HSE06 hybrid DFT gives Mg₂HfZr₇Zn₂ (space group I4mm) (+3% uniaxial strain along [001]) an atomic volume of 22.1 A^3/atom.

r2SCAN+D3(BJ) predicts that TaBSe (space group R-3m) has an atomic volume of 14.9 A^3/atom.

HSE06 hybrid DFT gives CsCl-type cobalt monosilicide (space group Pm-3m) an atomic volume of 10.5 A^3/atom.

DFT (PBEsol) gives TiW3 (space group P4/mmm) an atomic volume of 15.5 A^3/atom.

r2SCAN meta-GGA predicts that BaSrO₄ (space group Pmmm) (1 + 1 superlattice) has an atomic volume of 16.9 A^3/atom.

DFT-LDA predicts that Ag2CuZn (space group C2/m) has an atomic volume of 14.2 A^3/atom.

r2SCAN meta-GGA predicts that ZnRhIn₂ (space group P4/mmm) has an atomic volume of 17.5 A^3/atom.

r2SCAN meta-GGA predicts that vacancy-ordered double perovskite rubidium hexabromoplatinate(IV) has an atomic volume of 32.4 A^3/atom.

r2SCAN+rVV10 gives In₅P₂Sb₃ (space group R3m) an atomic volume of 30.9 A^3/atom.

DFT (PBEsol) predicts that SnGe₅ (space group Cm) has an atomic volume of 24.8 A^3/atom.

DFT-LDA predicts that HgZn₃Te₄ (space group R3m) has an atomic volume of 28.9 A^3/atom.

Measurements on CoSb3 (Im-3) at ambient pressure find a volume of 23.05 Å³/atom (diffraction). PET-MAD-S 1.6 (machine-learned potential) predicts that cobalt triantimonide (CoSb₃) (space group Im-3) (at 1.5 GPa) has an atomic volume of 22.9 A^3/atom.

HSE03 predicts that PdNi2Al (space group P4/mmm) has an atomic volume of 12.7 A^3/atom.

Measurements on KZn4P3 (R-3m) find a volume of 20.19 Å³/atom (200 K, diffraction). PET-OMat-S (machine-learned potential) predicts that KZn4P3 (space group R-3m) has an atomic volume of 20.5 A^3/atom.

DFT-LDA predicts that Be₄SO₇ (space group F-43m) has an atomic volume of 7.7 A^3/atom.

HSE06 hybrid DFT predicts that AuPd (space group P-6m2) has an atomic volume of 16.3 A^3/atom.

PET-MAD-S 1.6 (machine-learned potential) gives GaAl₃As₄ (space group P2/m) an atomic volume of 18.6 A^3/atom.

AM05 predicts that Na₂PbSnCl₆ (space group R3) (-1% uniaxial strain along [0001]) has an atomic volume of 28.9 A^3/atom.

r2SCAN+SOC gives Ta₂HfC₂Si (space group I4mm) an atomic volume of 14.5 A^3/atom.

r2SCAN+D3(BJ) gives Tl₂O₂ClI (space group Pmm2) an atomic volume of 23.6 A^3/atom.

MACE-MPA-0 (machine-learned potential) gives GaAl₃AsBi₃ (space group P3m1) an atomic volume of 31.1 A^3/atom.

TM predicts that InTeS (space group Cmcm) (at 3 GPa) has an atomic volume of 24.4 A^3/atom.

r2SCAN meta-GGA gives CdZn₅Te₆ (space group R3m) an atomic volume of 29.6 A^3/atom.

MS-PBEl gives SrAuAs (space group P-6m2) an atomic volume of 25.4 A^3/atom.